Computed values

Q: What does PET-MAD-S 1.6 (machine-learned potential) give for orthorhombic perovskite lanthanum gallate (shear strain of +3.6% between the [100] and [010] directions) (remark: doubtful)?
A: The E_strained − E_unstrained is 3.721 meV atom⁻¹ and the τ is 2.512 GPa.

Q: What does WC give for MgO (Fm-3m) (+1.5% uniaxial strain along [111])?
A: The volume per atom is 9 Å3/atom.
In experiments on unstrained MgO (Fm-3m), the volume is 9.34 Å³/atom (300 K, diffraction).